Computed values

crystal	space group	system	method	remark	electron effective mass m* [m₀]	lab value
monoclinic La₂YLuO₆	Pm, monoclinic	-	revPBE	-	0.65	-
WSeTe	P-6m2	-	PBE+D3(BJ)	doubtful	0.46	-
hexagonal tungsten(IV) oxide (WO₂)	P6₃/mmc, hexagonal	-	optB88-vdW	-	0.56	-
cubic K₃InCl₆	Fm3̄m, cubic	at 4.5 GPa	LAK	-	0.45	-
monoclinic InGaP₂	Cm, monoclinic	at 0.5 GPa	PBEsol	-	0.09	InGaP2 (alloy, F-43m): electron mass = 0.092 m_e (film, optically detected cyclotron resonance)
trigonal W₂Mo₂Se₇Te	P3m1, trigonal	-	GFN1-xTB (tight binding)	-	0.84	-
SiSbAsO7	P63	+2.4% biaxial strain in the (11-20) plane	r2SCAN+D4	-	0.51	-
rhombohedral Zn₂HfSnO₆	R3, rhombohedral	-	WC	-	0.28	-